Computed values

| compound | space group | method | electron-phonon coupling constant λ | experimental value |
|---|---|---|---|---|
| L21 ScPd2Al | - | linear response in PBEsol | 0.51 | - |
| Tl2In | I4/mmm | linear response in r2SCAN | 1.34 | - |
| AcRhH3 (actinium rhodium hydride) | No. 221 | linear response in PBEsol | 0.60 | - |
| intermetallic ZrRe2 | No. 227 | linear response in r2SCAN | 1.57 | ZrRe2 (hexagonal C14 Laves (MgZn2-type), P63/mmc): electron–phonon coupling constant = 0.69 (by McMillan's formula, heat capacity and Tc with McMillan inversion) |
| SrPdP (strontium palladium phosphide) | No. 194 | linear response in PBEsol | 0.49 | - |
| B20 PtAl | No. 198 | linear response in PBEsol | 0.16 | - |
| intermetallic CuCd | No. 221 | linear response in PBEsol | 0.32 | - |
| intermetallic HfNb4MoSn2 | No. 115 | linear response in PBEsol | 1.85 | - |
| intermetallic Nb4Hg | No. 139 | linear response in PBEsol | 1.02 | - |
| intermetallic PdAl2 | No. 225 | linear response in PBEsol | 0.39 | - |
| Hf3TiC3N | No. 221 | linear response in PBEsol | 0.37 | - |
| intermetallic CaMg2Au | No. 63 | linear response in PBEsol | 0.23 | - |
| intermetallic Th2Au | No. 140 | linear response in PBEsol | 0.81 | - |
| intermetallic Au2TlPb3 | No. 115 | linear response in PBEsol | 0.84 | - |
| intermetallic Ca2Au2PbBi | No. 156 | linear response in PBEsol | 0.29 | - |
| SrRuB (strontium ruthenium boride) | No. 129 | linear response in PBEsol | 0.33 | - |